DFT results

ordered MoSe$_{0.25}$Te$_{1.75}$ in P3m1, neutral Mo antisite on the Te site (Mo$_{Te}$) (site 5 of 7), 36-atom supercell
functional: rev-vdW-DF2
remark: doubtful: the moment doesn't fit the electron count, so bands are partly filled on this k-mesh
net spin moment of the cell: 0.620 μB
largest spin moment on one atom: 0.250 μB

ordered Sr$_{0.25}$Ca$_{0.75}$Mg$_2$ in P3m1
functional: PET-MAD-S 1.6 (machine-learned potential)
volume: 29.5 Å³/atom

sodium lithium silver sulfide (Na$_6$LiAgS$_4$) in P$\bar{1}$
functional: GGA-PBEsol
lattice constant a: 6.381 Å
lattice constant b: 6.795 Å
lattice constant c: 7.797 Å

hcp Co in P63/mmc
functional: GGA-PBEsol
lattice constant a: 2.458 Å
lattice constant c: 3.967 Å
experiment: a = 2.507, c = 4.069 Å (293 K)

Si7Ge in P-43m
functional: r²SCAN
volume: 20.4 Å³/atom

barium calcium tungstate in I4/m
functional: r²SCAN
lattice constant a: 5.937 Å
lattice constant c: 8.464 Å
experiment: a = 5.93, c = 8.397 Å (diffraction)

hafnium tantalum carbide (HfTaC$_2$) in R$\bar{3}$m, N-on-C substitution (N$_{C}$), 25% N substitution
functional: GGA-PBE
density of states within about 0.4 eV of the Fermi level: 0.290 states/eV per atom

indium antimonide
functional: GGA-PBE
volume: 36.5 Å³/atom
experiment: volume = 34.12 Å³/atom (diffraction)

InGaSe2 in P-3m1
functional: HSE03
calculated widest gap near the Fermi level: 1.145 eV
calculated gap between filled and empty levels: 1.145 eV

Cu2Al3 in R-3m, (10-11) surface, 9.8 Å film
functional: GGA-PBEsol
work function: 4.14 eV

ordered InTe$_{0.5}$S$_{0.5}$ in Pmn2$_1$, (1 0 0) surface, slab thickness = 8.4 Å
functional: HSE06@PBE
electron affinity: 4.28 eV

ordered Bi$_2$S$_{1.5}$Se$_{1.5}$ in C2/m
functional: PBE+D3
remark: doubtful: the gap is so narrow that the bands may be inverted
hole mass (harmonic mean over directions): 0.151 m_e